Calculated properties

SnZn4GeSi2N8 in P1, (001) in-plane biaxial strain of -2%
functional: PET-OMat-S (machine-learned potential)
volume: 11.4 Å³/atom

ZnCdMgS3 in P3m1, (0001) in-plane biaxial strain of +2.4%
functional: PET-OMat-S+D3(BJ) (machine-learned potential)
volume: 22.9 Å³/atom

Fe5CoTe6 in P-3m1
functional: GGA-PBE
volume: 18.4 Å³/atom

AuKH2O2 in Pm
functional: SevenNet-0 (machine-learned potential)
volume: 13.7 Å³/atom

rock-salt ZrN in Fm-3m
functional: r²SCAN
volume: 12.1 Å³/atom
expt.: volume 11.99 Å³/atom (diffraction)

Al2InPAs2 in I-4m2, 2 GPa
functional: GFN1-xTB (tight binding)
volume: 22.6 Å³/atom

In2AsP in P-4m2, uniaxial [001] strain of -1%
functional: PET-OMAD-S (machine-learned potential)
volume: 26.7 Å³/atom

GeSi5 in Imm2, 8 GPa
functional: LDA
volume: 18.5 Å³/atom

lithium aluminum oxide (LiAlO2) in Pna2_1
functional: SevenNet-0 (machine-learned potential)
volume: 10.5 Å³/atom
expt.: LiAlO2 (P41212): volume 10.52 Å³/atom (diffraction)

SnTiCo in P6_3/mmc
functional: GGA-PBE
volume: 15.7 Å³/atom
expt.: SnTiCo (F-43m): volume 17.97 Å³/atom (diffraction)

MoWO6 in Fm-3m, uniaxial [111] strain of -0.5%
functional: GGA-PBE
volume: 13.9 Å³/atom

ScGe2SbTe5 in P3m1, uniaxial [11-20] strain of -0.5%
functional: rev-vdW-DF2
volume: 29.1 Å³/atom

TaNSe in P2_1/c
functional: GGA-PBE
volume: 15.1 Å³/atom

Al2YLaO6 in P4/mmm
functional: MACE-MPA-0+D3(BJ) (machine-learned potential)
volume: 10.5 Å³/atom

LiAuTa2 in Pmmm
functional: WC
volume: 16.3 Å³/atom

NbTaLi2O6 in Amm2
functional: PET-OMAD-S (machine-learned potential)
volume: 13.8 Å³/atom

Ge2ZrTiO6 in P4mm
functional: MACE-MPA-0 (machine-learned potential)
volume: 13.6 Å³/atom

CdTaScAs in Pmmn
functional: PET-OMAD-S (machine-learned potential)
volume: 20.0 Å³/atom

Ni3Mn in Pm-3m, (110) in-plane biaxial strain of +1.6%
functional: MEAM (force field)
volume: 11.5 Å³/atom
expt.: unstrained Ni3Mn (Pm-3m): volume 11.60 Å³/atom (diffraction)

ZnCd3Te4 in Cm, (001) in-plane biaxial strain of -3%
functional: bond-order (force field)
volume: 31.2 Å³/atom

NiCoTi2Si2 in Amm2, (010) in-plane biaxial strain of +1.5%
functional: GGA-PBEsol
volume: 12.9 Å³/atom

Mg2CaAs2 in P-3m1, (0001) in-plane biaxial strain of +0.8%
functional: GGA-PBEsol
volume: 23.2 Å³/atom
expt.: unstrained Mg2CaAs2 (P-3m1): volume 23.26 Å³/atom (diffraction)

Al3GaCdZnO8 in R3m, (0001) in-plane biaxial strain of +1.5%
functional: MACE-MPA-0 (machine-learned potential)
volume: 10.8 Å³/atom

Mg4LaNi in P-62m
functional: GGA-PBE
volume: 22.6 Å³/atom